Al1 O3 Sc1 in R3m, no. 160, under uniaxial strain of +2% in the [11-20] direction by PBEsol → mean transverse strain -0.673 %
Hf1 O4 Pb1 in Cmmm, no. 65 by MACE-MPA-0 (machine-learned potential) → formation energy -2.32 eV/atom
RuCoPdSi6 in Imm2 by PET-OMat-S (machine-learned potential) → lowest optical phonon at the zone centre (negative if imaginary) 89.06 cm⁻¹
Cu1 Ni1 in Pmmn, no. 59, -0.75% isotropic strain within the (001) plane by PBEsol → net magnetic moment 0.14 μB/atom
S1 Se1 Ti1, free-standing 2D crystal by PBEsol (remark: doubtful) → ionization energy 6.21 eV
Co1 O2 Zn1 in P3m1, no. 156, -0.75% isotropic strain within the (0001) plane by PET-OMat-S (machine-learned potential) (remark: not the ground state) → volume 12.3 Å³/atom
Ca3Ag3As2P in P-62c by PET-OMat-S+D3(BJ) (machine-learned potential) → volume 20.2 Å³/atom
Ge1 S1 Se1, free-standing 2D crystal by HSE06@PBE (remark: doubtful) → ionization energy 6.48 eV
SrSnHf2O6 in P4/mmm by PBEsol (remark: doubtful) → volume 13.9 Å³/atom
Ge3 W5 in P6_3/mcm, no. 193, +0.5% isotropic strain within the (10-10) plane by PBE → density of states within about 0.4 eV of the Fermi level 0.686 states/eV per atom
F2 Fe1 in P4_2/mnm, no. 136 by PW91 → net magnetic moment 0.00 μB/atom; vs experimental value: F2 Fe1 (amorphous): saturation moment per atom = 1.3 μB (film, approximate; saturated at high field, below 21 K, magnetization)
GeSi3 in C2 by r2SCAN → volume 19.0 Å³/atom
Hf1 Se4 Ti1, free-standing 2D crystal by PW91+SOC (remark: doubtful) → density of states within about 0.2 eV of the Fermi level 0.143 states/eV per atom
Ga2 Se1 Te1 in P-6m2, no. 187, -3% biaxial strain parallel to (0001), zero out-of-plane strain by HSE06@PBE → theoretical band gap 1.04 eV; vs experimental value: GaTe0.5Se0.5 (alloy, monoclinic, C2/m): band gap = 1.8 eV (nanostructure, photoluminescence)
Hf1 S1 Te1 in P3m1, no. 156 by LDA → density of states within about 0.2 eV of the Fermi level 0.266 states/eV per atom
RbKS3 in Cmc21, -1.5% uniaxial strain along [001] by PBEsol → longest distance from K to its first shell of neighbours 3.681 Å, mean transverse strain 0.349 %
Ni5AuSn2 in Amm2, -4.5% uniaxial strain along [010], other dimensions held by PBE → density of states within about 0.2 eV of the Fermi level 0.520 states/eV per atom
Al4 Ta1 Ti1 in Amm2, no. 38, -2% isotropic strain within the (010) plane by PET-OMAD-S (machine-learned potential) → volume 15.3 Å³/atom
Li3NO4 in Pnma by mBJ (remark: doubtful) → hole mass (harmonic mean over directions) 5.958 m_e
Mn2 Pt1 Ru1 in P4/mmm, no. 123, at 2 GPa by PBEsol → theoretical band gap 0.00 eV
Co2 Ni1 Ru1 Si8 in Cmmm, no. 65 by LDA → density of states within about 0.4 eV of the Fermi level 0.334 states/eV per atom
Cu1 Se1 Te1 V1 in Pmm2, no. 25 by PBEsol → net magnetic moment 0.50 μB/atom
Ge1 O8 Si2 Sn1 in Pmmm, no. 47, under uniaxial strain of +1.5% in the [010] direction by revPBE+D3(BJ) → volume 9.5 Å³/atom
Br4 Hg1 Pb1, free-standing 2D crystal by LDA → theoretical band gap 1.89 eV